First-principles data

formula & space group & system & method & remark & net moment [μB/atom] & expt. \\
\hline
CuCoVO4 & Cmcm & - & PBE+U & - & 0.00 & - \\
WCo4Rh4 & Cm & +2% biaxial strain in the (100) plane, other dimensions held & HSE12 & doubtful: the run may have ended in a false, metastable or unconverged electronic or spin state & 1.07 & - \\
tetragonal molybdenum dioxide & - & (110) in-plane biaxial strain of +1.5%, no out-of-plane cell relaxation & HSE06 & - & 0.67 & - \\
ordered RbMo0.5W0.5Cl6 & R-3m & - & TM & - & 0.12 & - \\
RhCuF6 & C2/m & C2/m order with 100% unlike pairs & r2SCAN & - & 0.25 & - \\
iron palladium aluminum boride (Fe2PdAl2B2) & Cmmm & (001) in-plane biaxial strain of -2.4%, no out-of-plane cell relaxation & HISS & - & 0.57 & - \\
ReVS2Se2 & P-6m2 & constrained to the ZrVS2Se2 lattice & rVV10 & - & 0.24 & - \\
PtFeCo6 intermetallic & Cmmm & - & optPBE-vdW & - & 1.61 & - \\
BaYb2NiO5 & Immm & -0.75% uniaxial strain along [001] & r2SCAN & 4f moments left out & 0.22 & - \\
MoPF6 & R-3 & - & PBEsol & - & 0.38 & - \\
Fe4CoPdAu2 intermetallic & I4/mmm & constrained to the Fe4CoPdNi2 lattice & PBEsol & - & 1.52 & - \\
CrB-type manganese monoboride & - & (001) plane strained biaxially by +3% & r2SCAN & - & 1.15 & unstrained MnB (Cmcm): saturation moment per atom 0.77 μB (10 K, vibrating-sample magnetometry) \\